Computed values

Calculations on orthorhombic calcium stannate with AM05 yield a bulk modulus B$_0$ of 153 GPa. When it is measured, the bulk modulus is 162.6 GPa (single crystal, single-crystal X-ray diffraction under pressure).

Calculations on scheelite lithium lutetium fluoride with r2SCAN+rVV10 yield a bulk modulus B$_0$ of 97 GPa. When it is measured, the bulk modulus is 85 GPa (scheelite, 298 K, Birch-Murnaghan fit, synchrotron powder XRD).

Calculations on Na$_3$Li(SO$_4$)$_2$·6H$_2$O (space group R3c) with rVV10 yield a bulk modulus B$_0$ of 36 GPa.

Calculations on barium zinc fluoride (space group Cmc2$_1$) with r2SCAN+rVV10, Reuss's bound, as under hydrostatic pressure yield a bulk modulus B$_0$ of 58 GPa.